compound, space group, system, lab value, theory, remark, theoretical band gap E_g [eV]
cubic YPtSb, F-43m, +2% biaxial strain in the (001) plane, unstrained YPtSb (F-43m): band gap = 0.16 eV (high-temperature resistivity), HSE06, -, 0.69
tetragonal SrYGaO4, I4mm, at 4 GPa, -, HSE06@PBE, "doubtful: the pseudopotential, basis or grid may have caused an error", 5.53
KAlHf2O6, Amm2, -, -, PBE, -, 2.71
trigonal WNbAl10, P312, -1% uniaxial strain along [0001], -, r2SCAN, -, 0.00
monoclinic SnGe3Se3Te, Pm, -, -, PW91, -, 0.52
tetragonal SrZr3O6, P4/mmm, on the lattice of SrTi3O6, -, HSE06, -, 0.00
MgZnO2, R3m, +1.5% biaxial strain in the (0001) plane, "MgZnO2 (alloy, P63mc): band gap = 4.5 eV (film)", GW (G0W0 from PBEsol), -, 3.17
PbCl2, -, 2D form, -, PBE, -, 3.06
zinc blende Si0.5Ge0.5, -, "+2.4% biaxial strain in the (110) plane, other dimensions held", "Si0.5Ge0.5 (alloy, amorphous): optical gap = 1.45 eV (film, hydrogenated a-Si,Ge:H, about 50 at.% Ge, glow discharge, Tauc plot)", GFN1-xTB (tight binding), -, 0.35
orthorhombic In2GaAlSb4, Fmm2, -, -, mBJ, -, 0.54
orthorhombic MoRuN2, Cmc21, -, -, PBE, -, 0.00
cuprite (Cu2O), -, "+2.4% biaxial strain in the (110) plane, other dimensions held", unstrained Cu2O (Pn-3m): band gap = 2.1 eV (298 K), HSE06, -, 1.80
Cs2PbSnBr6, P4/mmm, +1.2% biaxial strain in the (110) plane, -, PBE0, -, 2.50
BaSrTi2O6, Fm-3m, +1.5% uniaxial strain along [111], "Ba0.5Sr0.5TiO3 (alloy, Pm-3m): optical gap = 3.05 eV (film, spin-coated at 5500 rpm on Si, annealed at 850 C, Tauc plot from reflectance)", PBE, -, 1.77
trigonal Hf2Ti2AlN3, P-3m1, -, -, SCAN, -, 0.00
NaI, Fm-3m, -, band gap = 5.9 eV, GW (G0W0 from PBE), -, 5.69